| Crystal | Symmetry | System | Theory | Remark | Result | expt. |
|---|---|---|---|---|---|---|
| Al4PAs2Sb | I-4 | - | r2SCAN | - | effective mass of electrons 0.29 m₀ | - |
| hafnium platinum sulfide HfPt3S8 | P-3m1 | - | LDA | doubtful: it relaxed to a cell whose proportions differ from the given one's by over 8% | formation energy per atom -0.83 eV atom⁻¹ | - |
| CsLi2Au3Br6 | C2/m | - | PBEsol | - | effective mass of electrons 0.33 m₀ | - |
| ordered CuGa0.25Al0.75 | P4/mmm | - | MS1 | - | DOS within ~0.2 eV of EF 0.263 states/eV per atom | - |
| wurtzite-kesterite SnZnAg2S4 | - | - | PET-OMAD-S+D3(BJ) (machine-learned potential) | - | B0 69 GPa | - |
| Pt-Zn-Ga compound PtZn2Ga | P6_3/mmc | - | BEEF-vdW | - | DOS within ~0.2 eV of EF 0.225 states/eV per atom | - |
| barium platinum selenide Ba2PtSe | P4/mmm | - | PBEsol | without LO-TO splitting | highest optical phonon frequency at Γ 133 cm^-1 | - |
| zinc indium germanide Zn5InGe | P4/mmm | - | WC | - | calculated Eg 0.00 eV | - |
| cesium zinc iodide CsZnI3 | Cmc2_1 | - | LDA | without LO-TO splitting | highest optical phonon frequency at Γ 205 cm^-1 | - |
| SnPtTe3S | P3m1 | - | r²SCAN+D3(BJ) | - | softest optical mode frequency at q = 0 (negative if unstable) 28.01 cm^-1 | - |
| Eu4SSe2Te | Cmmm | - | LDA+U | - | DOS within ~0.2 eV of EF 0.039 states/eV per atom; degree of spin polarisation around EF 99.17 %; largest on-site spin moment 6.737 Bohr magnetons | - |
| Ta4Zr4Se3S | I4mm | - | r²SCAN+D3(BJ) | - | DOS within ~0.4 eV of EF 0.482 states/eV per atom | - |
| AlGa2NP2 | I-4m2 | (001)-plane biaxial strain: -3.6% | r2SCAN | - | atomic volume 16.4 Å³/atom | - |
| AgTi4SiN2 | P-6m2 | - | PBEsol+DMFT | - | highest long-lived on-site d-electron moment in the paramagnetic (PM) phase 0.103 Bohr magnetons; largest instantaneous d-shell magnetic moment 1.563 Bohr magnetons; quasi-particle mass in units of the bare band mass 1.171 | - |
| cesium platinum sulfide Cs2PtS2 | Immm | - | WC | - | atomic volume 27.9 Å³/atom | - |
| V-Mo-Ni compound VMoNi10 | P-1 | - | PBEsol | - | speed of sound (longitudinal, polycrystalline) 6.396 km/s; speed of sound (shear waves, polycrystal) 3.342 km/s; Debye temperature ΘD from the average sound velocity 502.7 K | - |
| rubidium aluminum oxide RbAlO2 | I-42d | - | HSEsol | - | atomic volume 15.1 Å³/atom | RbAlO2 (Fd-3m): volume 15.47 Å³/atom (diffraction) |
| silver gallium germanide AgGa2Ge | P4/mmm | - | rVV10 | doubtful | mean Fermi speed 11.21 10⁵ m/s | - |
| Zr-Ru-Ni-Zn compound ZrRuNiZn | F-43m | - | MACE-MPA-0 (machine-learned potential) | - | speed of sound (longitudinal, polycrystalline) 5.036 km/s; speed of sound (shear waves, polycrystal) 2.269 km/s; Debye temperature ΘD from the average sound velocity 308.7 K | - |
| MnCuN | P4/nmm | at 12 GPa | LDA | - | net magnetic moment μ 0.90 μB/atom | - |
| Sr-Mg-Al-In compound Sr2MgAlIn2 | Cm | - | AM05 | - | DOS within ~0.4 eV of EF 0.448 states/eV per atom; mixing energy relative to Sr2MgIn3 and Sr2MgAl3 in the Cm structure -4.925 meV/atom | - |
| niobium tin selenide Nb2SnSe6 | P-3m1 | - | PBEsol | doubtful: it includes the strain energy of another functional's geometry | formation energy per atom -0.64 eV atom⁻¹ | - |
| sodium cadmium tin selenide Na2CdSnSe4 | I-4 | - | optB88-vdW | - | directionally averaged hole effective mass (harmonic mean) 0.498 m₀ | - |
| potassium silver oxide KAgO | P4/nmm | - | SevenNet-l3i5 (machine-learned potential) | without LO-TO splitting | highest optical phonon frequency at Γ 305 cm^-1 | - |